We ran Stillinger-Weber (force field) on Cd2HgZnS4 (P3m1) (-1.6% biaxial strain in the (0001) plane) and found that its cell volume per atom is 23.0 Å³/atom. We ran r2SCAN+D4 on In4Te2SeS (P3m1) and found that its theoretical band gap is 0.50 eV. When CuTe (P63/mmc) is calculated with rev-vdW-DF2, the bulk modulus is 79 GPa. We ran revTPSS on RuPd2Ni3Si3 (Amm2) (remark: doubtful: it includes the strain energy of another functional's geometry) and found that its formation energy from the elements is -0.64 eV/atom. We ran DFT (PBE) on rock-salt NaBr and found that its formation energy from the elements is -1.73 eV/atom. When NaBr (Fm-3m) is measured, the formation enthalpy is -360 kJ/mol (298 K). When TiGe2 (Immm) is calculated with DFT (r2SCAN), the cell volume per atom is 16.0 Å³/atom. Experiment gives TiGe2 (Fddd) a volume of 15.97 Å³/atom (diffraction). We ran DFT (r2SCAN) on YSc2N3 (C2/m) and found that its formation energy from the elements is -2.10 eV/atom. When HfVTiN3 (P-3m1) (P-3m1 order with 33% unlike pairs) is calculated with DFT (PBE), the electronic density of states near the Fermi level (within about 0.4 eV) is 0.525 states/eV per atom.